[DFT (r2SCAN)] orthorhombic gadolinium scandate: formation energy = -3.8 eV per atom
[strained cells' levels (r²SCAN, without spin-orbit coupling)] stannite Cu2SiTe4Zn [I-42m]: electrons' deformation potential = 4.1 eV
[DFT (r2SCAN)] TcZn3Zr4 [Im-3m]: magnetic moment = 0.0 μB per atom
[a learned potential, quasi-harmonic to first order, on a structure that the potential relaxed and DFT didn't] MnNi3 [Pm-3m]: mean linear thermal expansion at 300 K by a learned potential = 12.0 10⁻⁶/K, mean linear thermal expansion from 300 to 1000 K by a learned potential = 12.8 10⁻⁶/K, mean Grüneisen parameter at 300 K by a learned potential = 1.76, thermal pressure coefficient at 300 K by a learned potential = 5.92 MPa/K, thermal expansion along a at 300 K by a learned potential = 12.0 10⁻⁶/K, thermal expansion along b at 300 K by a learned potential = 12.0 10⁻⁶/K
[DFT (r2SCAN)] K2SnO3 (potassium stannate) [Pnma]: density-of-states mass of the electrons = 0.45 mₑ, density-of-states mass of the holes = 7.50 mₑ, electrons' least distance to the next band, among the states near their edge = 1.00 eV, electron mass in the lightest direction = 0.36 mₑ, electron mass in the heaviest direction = 0.51 mₑ, distance from the electrons' edge to the other spin's = 0.00 eV
[Boltzmann equation in r²SCAN, with Li's mass set to 23] LiBO2 (lithium metaborate) [I-42d], temperature: 300, mass of: Li, mass: 23.0: share of the lattice thermal conductivity that is tunnelling between modes at 300 K by the Boltzmann equation in r2SCAN, with one element's mass changed = 2.61 %, share of the heat-carrying phonons' scattering that is by four-phonon collisions at 300 K by the Boltzmann equation in r2SCAN, with one element's mass changed = 4.7 %, free path beyond which half of the heat is carried at 300 K by the Boltzmann equation in r2SCAN, with one element's mass changed = 73.5 nm, lattice thermal conductivity along a at 300 K by the Boltzmann equation in r2SCAN, with one element's mass changed = 17.80 W/(m K), lattice thermal conductivity along b at 300 K by the Boltzmann equation in r2SCAN, with one element's mass changed = 17.80 W/(m K), lattice thermal conductivity along c at 300 K by the Boltzmann equation in r2SCAN, with one element's mass changed = 22.22 W/(m K)
[DFT (r2SCAN)] P3Y4 [R-3m], (01-15) slab: surface energy = 1.0 J/m²
[DFT (r2SCAN)] AlFe3Si2 [P6/mmm]: shear modulus = 99 GPa, Young's modulus = 242 GPa
[hybrid DFT (HSE06)] BaO3Zn2 [Cmc2_1]: calculated band gap = 3.5 eV
[DFT (r2SCAN)] Li2Mn3O7 [P-1]: bulk modulus = 100 GPa
[DFT (r2SCAN)] As3S4Y8 [C2/m]: shear modulus = 54 GPa, Young's modulus = 133 GPa
[HSE06, on the structure from r²SCAN+U, of the electrons alone, at long wavelengths] NaCaMgFeSi4O12 [C2]: birefringence = 0.042, refractive index = 1.721
[hybrid DFT (HSE06)] YInO3 (yttrium indium oxide) [P6_3cm]: formation energy = -2.7 eV per atom
[DD-RSH-CAM] Al2BeN4Si [Pc]: calculated excess of the least direct gap over the band gap by DD-RSH-CAM = 0.00 eV
[DFT (r2SCAN)] Zr12AgAl3 [P4/mmm], (201) surface: surface energy = 1.8 J/m²
[hybrid HSE06, quasi-harmonic to first order] CaCr2O4 (calcium chromite) [Pnma]: mean linear thermal expansion from 300 to 1000 K by HSE06 = 8.91 10⁻⁶/K, mean linear thermal expansion at 300 K by HSE06 = 7.3 10⁻⁶/K, mean Grüneisen parameter at 300 K by HSE06 = 1.38, thermal pressure coefficient at 300 K by HSE06 = 4.11 MPa/K; vs expt.: linear thermal expansion coefficient 9.47 10⁻⁶/K (301 to 973 K, high-temperature synchrotron X-ray diffraction)